First-principles data

crystal & space group & experimental value & method & remark & volume [Å³ per atom] \\
\hline
CdI2-type NiTe2 & - & volume = 22.94 Å³/atom (diffraction) & r²SCAN+D3 & - & 22 \\
C15 ZrV2 & Fd-3m & volume = 17.15 Å³/atom (diffraction) & LDA & - & 15 \\
GdAs & Fm-3m & volume = 25.08 Å³/atom (diffraction) & HSE06+D3 & - & 24 \\
stephanite (Ag5SbS4) & - & volume = 21.06 Å³/atom (diffraction) & SCAN & - & 21 \\
demicheleite-(I) (BiSI) & - & volume = 29.62 Å³/atom (diffraction) & r²SCAN0 & - & 32 \\
C15 GdFe2 & Fd-3m & - & revPBE & - & 17 \\
wurtz-stannite Cu2ZnSiS4 & - & volume = 18.26 Å³/atom (296 K, diffraction) & BLYP & - & 20 \\
CuSO4 & Pnma & volume = 11.27 Å³/atom (100 K, diffraction) & PBEsol & - & 11 \\
WOCl4 & I4 & volume = 23.94 Å³/atom (diffraction) & PBE & - & 31 \\
Lu5Si3 & P63/mcm & volume = 22.35 Å³/atom (diffraction) & RPBE & - & 23 \\
monoclinic Cu2GeS3 & - & - & RPBE & - & 20 \\
szomolnokite (FeSO4·H2O) & C2/c & volume = 10.12 Å³/atom (298 K, diffraction) & PBE+D3 & D3 may have made this false & 10 \\
B2 NiAl & Pm-3m & volume = 11.96 Å³/atom (diffraction) & PBEsol & - & 12 \\
scacchite (MnCl2) & - & - & r²SCAN+D3 & D3 may have made this false & 23 \\
TlHgCl3 & Pnma & - & LAK & - & 29 \\
TbB4 & P4/mbm & volume = 10.22 Å³/atom (diffraction) & RPBE & - & 10 \\